Simulation summary

Mo4AlC2As (space group P-6m2) (on the lattice of Nb4AlC2As) was studied in rVV10, where its density of states within about 0.2 eV of the Fermi level equals 0.686 states/eV per atom.

Cu4NbZn (space group F-43m) (constrained to the MgNbCu4 lattice) was studied in GGA-PBEsol, where its density of states within about 0.2 eV of the Fermi level equals 0.875 states/eV per atom.

Within r2SCAN+rVV10, Co4AuSc (space group F-43m) is found to have a density of states within about 0.2 eV of the Fermi level of 0.919 states/eV per atom, a spin polarisation near the Fermi level of -67.15 % and a largest spin moment on one atom of 1.844 μB.

SnInSb (space group P63mc) (uniaxially strained by -1.2% along [0001]) was studied in HSEsol+SOC (remark: doubtful), where its density of states within about 0.2 eV of the Fermi level equals 0.340 states/eV per atom.

Within SCAN, CoAl2 (space group Fm-3m) is found to have a density of states within about 0.2 eV of the Fermi level of 0.584 states/eV per atom and a mean Fermi velocity of 6.029 10⁵ m/s.

AlWO4 (space group Cmmm) was studied in HSE03, where its density of states within about 0.2 eV of the Fermi level equals 0.066 states/eV per atom.

Within GGA-PBEsol, InHf2N (space group P63/mmc) is found to have a density of states within about 0.2 eV of the Fermi level of 0.354 states/eV per atom, a shear modulus (Hill average) of 98.29 GPa, a Young's modulus (Hill average) of 244.0 GPa, an elastic constant C11 of 291.4 GPa, an elastic constant C12 of 78.91 GPa and an elastic constant C13 of 104.8 GPa.

Within HSE, AlZn2MgCa (space group I-4m2) is found to have a density of states within about 0.2 eV of the Fermi level of 0.384 states/eV per atom.

Within AM05, Al7Ag (space group C2/m) (constrained to the CuAl7 lattice) is found to have a density of states within about 0.2 eV of the Fermi level of 0.366 states/eV per atom.

SnIn (space group Pm-3m) was studied in vdW-DF3-opt2, where its density of states within about 0.2 eV of the Fermi level equals 0.540 states/eV per atom and its mean Fermi velocity equals 12.63 10⁵ m/s.

Within LDA, NbZrC2 (space group R-3m) is found to have a density of states within about 0.2 eV of the Fermi level of 0.310 states/eV per atom and a mean Fermi velocity of 6.397 10⁵ m/s.

Within HSE, Zn4YSr (space group Immm) is found to have a density of states within about 0.2 eV of the Fermi level of 0.574 states/eV per atom.

full-Heusler AlFeCo2 (uniaxially strained by -2.4% along [001]) was studied in r²SCAN, where its density of states within about 0.2 eV of the Fermi level equals 0.274 states/eV per atom, its mean Fermi velocity equals 6.105 10⁵ m/s, its spin polarisation near the Fermi level equals 36.16 %, its largest spin moment on one atom equals 2.938 μB, its energy relative to the unstrained cell equals 4.043 meV/atom and its uniaxial stress, positive in tension equals -5.189 GPa. Experiment gives CoFe0.5Al0.5 (Pm-3m) an ordered moment of 2.68 μB (film, 10 nm, for Fe, 300 K, XMCD sum rules).

Within HISS, L21 SnCo2Sc (15 GPa) is found to have a density of states within about 0.2 eV of the Fermi level of 0.439 states/eV per atom, a spin polarisation near the Fermi level of -54.48 % and a largest spin moment on one atom of 1.739 μB. In experiments on SnCo2Sc (Fm-3m) at ambient pressure, the ordered moment is 0.55 μB (for Co, magnetization at 5 K).

Within HSE12s+SOC, Cu2LaAsP (space group I4mm) (constrained to the LaRu2AsP lattice) is found to have a density of states within about 0.2 eV of the Fermi level of 0.305 states/eV per atom.

Si3Al5 (space group Cmmm) (on the lattice of Ga3Al5) was studied in SCAN, where its density of states within about 0.2 eV of the Fermi level equals 0.425 states/eV per atom.

Within GGA-PBEsol, WZrB4 (space group Immm) is found to have a density of states within about 0.2 eV of the Fermi level of 0.274 states/eV per atom, a shear modulus (Hill average) of 218.6 GPa, a Young's modulus (Hill average) of 525.7 GPa, a Poisson's ratio (Hill average) of 0.203, a longitudinal speed of sound in a polycrystal of 7.849 km/s and a transverse speed of sound in a polycrystal of 4.792 km/s.

HgMn4STe4 (space group R3m) (constrained to the Mg4HgSTe4 lattice) was studied in BLYP, where its density of states within about 0.2 eV of the Fermi level equals 0.510 states/eV per atom, its spin polarisation near the Fermi level equals -74.53 % and its largest spin moment on one atom equals 4.394 μB.

Within GGA-PBEsol, TaNiAl (space group P-6m2) (on the lattice of TaNiGa) is found to have a density of states within about 0.2 eV of the Fermi level of 0.822 states/eV per atom, a mean Fermi velocity of 2.326 10⁵ m/s and a largest spin moment on one atom of 0.000 μB.

Within r²SCAN, titanium (space group P6/mmm) (uniaxially strained by -1.5% along [0001]) is found to have a density of states within about 0.2 eV of the Fermi level of 0.830 states/eV per atom, a mean Fermi velocity of 2.133 10⁵ m/s, an energy relative to the unstrained cell of 3.019 meV/atom and a uniaxial stress, positive in tension of -3.937 GPa.

MoZr2 (space group C2/m) (constrained to the Ti2Mo lattice) was studied in GGA-PBEsol, where its density of states within about 0.2 eV of the Fermi level equals 1.150 states/eV per atom, its mean Fermi velocity equals 4.584 10⁵ m/s, its Drude plasma energy (mean over directions) equals 7.580 eV and its resistivity times mean free path, ρλ (mean over directions) equals 5.072 10⁻¹⁶ Ω m².

Within PBEsol+SOC, CoFeNbSi (space group F-43m) is found to have a density of states within about 0.2 eV of the Fermi level of 0.322 states/eV per atom, a largest spin moment on one atom of 1.089 μB and a largest orbital moment on one atom, in size of 0.038 μB.

Within PBEsol+SOC, Pd5Mo (space group Cmmm) is found to have a density of states within about 0.2 eV of the Fermi level of 0.875 states/eV per atom.

Within r²SCAN, CaBaN4 (space group C2) (under biaxial strain of -2% in the (001) plane) is found to have a density of states within about 0.2 eV of the Fermi level of 0.457 states/eV per atom, an energy relative to the unstrained cell of 3.810 meV/atom and a mean in-plane stress, positive in tension of -1.931 GPa.

Within WC, LuTiGa (space group P4/nmm) is found to have a density of states within about 0.2 eV of the Fermi level of 1.086 states/eV per atom.

Within LDA, RhZr2Mg (space group P4mm) (6 GPa) is found to have a density of states within about 0.2 eV of the Fermi level of 0.456 states/eV per atom and a mean Fermi velocity of 4.306 10⁵ m/s.

Within HISS+SOC, Cu3In2 (space group C2/m) is found to have a density of states within about 0.2 eV of the Fermi level of 0.231 states/eV per atom.

Within vdW-DF-C09, NiFeP (space group P-62m) (shear strain of +5.4% between the [11-20] and [0001] directions) is found to have a density of states within about 0.2 eV of the Fermi level of 0.726 states/eV per atom, a spin polarisation near the Fermi level of -63.45 % and a largest spin moment on one atom of 1.449 μB.

Ga3Ge (space group Fm-3m) was studied in LDA (remark: doubtful: the k-mesh, or the interpolation on it, may be too coarse), where its density of states within about 0.2 eV of the Fermi level equals 0.346 states/eV per atom and its mean Fermi velocity equals 13.33 10⁵ m/s.

Within rev-vdW-DF2, PdAg3 (space group Pm-3m) (remark: doubtful) is found to have a density of states within about 0.2 eV of the Fermi level of 0.268 states/eV per atom and a mean Fermi velocity of 9.051 10⁵ m/s.

PdCd2 (space group P-3m1) was studied in GGA-PBEsol, where its density of states within about 0.2 eV of the Fermi level equals 0.367 states/eV per atom, its mean Fermi velocity equals 8.385 10⁵ m/s, its shear modulus (Hill average) equals 19.29 GPa, its Young's modulus (Hill average) equals 53.98 GPa, its elastic constant C11 equals 112.7 GPa and its elastic constant C12 equals 76.99 GPa.

Ru2Si (space group P-62m) was studied in revTPSS, where its density of states within about 0.2 eV of the Fermi level equals 0.725 states/eV per atom.